(001)-oriented Zr3Au2Zn4 surface (C2/m), 14.0 Å slab by r²SCAN+SOC => work function 4.21 eV
(010)-oriented Pd4Ni2Ge2Si surface (Amm2), 21.7 Å slab by HSE06 (remark: doubtful: it includes the strain energy of another functional's geometry) => surface energy 1.67 J/m²
In2GaSb3 (P-4m2) by GGA-PBEsol => volume 32.5 Å³ per atom
BaNb6AgO9 (Cm), dopants on nearby sites by r²SCAN+D3(BJ) (remark: doubtful: the reference from which the result counts may be unsound) => interaction energy of the pair (negative for attraction) -0.614 eV
Nb2Mn3Pt (R-3m), Zn_Pt, sublattice concentration 1/4 by HSE06 (remark: doubtful: it includes the strain energy of another functional's geometry) => substitution energy 1.35 eV
Ag6Sn5 (C2/m), neutral Ag vacancy (12-fold site), 33-atom cell, Ag-rich by LDA (remark: doubtful: it includes the strain energy of another functional's geometry) => formation energy 0.72 eV
CoNiCu2 (P3m1), Ga_Ni (next to 3 Co, 3 Cu and 6 Ni), x_Ga = 12.5% by GGA-PBEsol => density of states within about 0.4 eV of the Fermi level 0.747 states/eV per atom, spin polarisation near the Fermi level -23.62 %, net spin moment of the cell 13.07 μB, largest spin moment on one atom 1.652 μB
(100)-oriented YPdBi2 surface (P4/nmm), 4.6 Å slab by vdW-DF3-opt2 => work function 4.27 eV
AuZn4Ga (P4/mmm), (110) surface, 4.8 Å film by GGA-PBEsol => surface energy 0.64 J/m²
ordered NaIn0.5Ga0.5Se2 (I-4) by r²SCAN => electron effective mass 0.24 electron masses
ordered CdPbP0.5As1.5 (C2) by SevenNet-0 (machine-learned potential) => shear modulus (Hill average) 10.81 GPa, Young's modulus (Hill average) 29.95 GPa, highest zone-centre vibration of the computed cell 259.9 cm⁻¹, Poisson's ratio (Hill average) 0.386, longitudinal speed of sound in a polycrystal 3.090 km/s, transverse speed of sound in a polycrystal 1.332 km/s
W3ReS4Se4 (Pmm2), Te_Se (site 2 of 2), sublattice concentration 1/8 by HISS => net spin moment of the cell 1.556 μB, largest spin moment on one atom 0.635 μB
GeGaSbSe (P3m1), two-dimensional structure, 2 layers thick by r²SCAN+D3(BJ) => cleavage energy 0.29 J/m²
(100)-oriented Sr4Bi2O surface (I4mm), 9.9 Å slab by HSE06 => ionization energy 2.92 eV
(001)-oriented W2Pt4Ni3 surface (C2/m), 15.1 Å slab by HSE06 (remark: doubtful: it includes the strain energy of another functional's geometry) => surface energy 2.48 J/m²
(001)-oriented Sc4AsSe4 surface (I4/m), 5.4 Å slab by BEEF-vdW => work function 3.89 eV
NbVCo2 (P4/mmm), (110) surface, 3.9 Å film by r²SCAN (remark: doubtful) => magnetic moment 0.24 μB per atom
HfMoSi (P-62m), (10-10) surface, 12.1 Å film by GGA-PBEsol => density of states within about 0.2 eV of the Fermi level 0.812 states/eV per atom
WHfS4 (C2/m) by HSE06 => calculated band gap 0.00 eV
La4Pd3PtGe4N4 (I-42m) by PBEsol+DMFT => largest lasting moment of a d shell in the paramagnet 0.023 μB, largest instantaneous moment of a d shell 0.755 μB, mass enhancement of the quasiparticles 1.009
YRuZn2 (I4/mmm), (100) surface, 8.0 Å film by r²SCAN => surface energy 1.37 J/m²
ScAuZn (P-62m) by PET-MAD-S 1.6 (machine-learned potential) => volume 18.0 Å³ per atom
IrPt2 (P-3m1), Ru substituting for Ir, 1 in 9 by HSE06 (remark: doubtful: it includes the strain energy of another functional's geometry) => substitution energy -0.19 eV
zinc-blende FeN (F-43m) by GGA-PBEsol => volume 9.2 Å³ per atom; vs measured: volume = 9.99 Å³/atom (diffraction)